DFT results

Measurements on HgS (F-43m) find an optical gap of 0.54 eV (film, absorption edge from transmission and reflection). When metacinnabar (HgS) is calculated with HSE06, the calculated VBM–CBM gap is 0.43 eV.
When CdS (greenockite, P63mc) at ambient pressure is measured, the band gap is 2.4 eV. We ran SCAN on wurtzite CdS [P6_3mc] (P = 2 GPa) and found that its calculated VBM–CBM gap is 1.65 eV.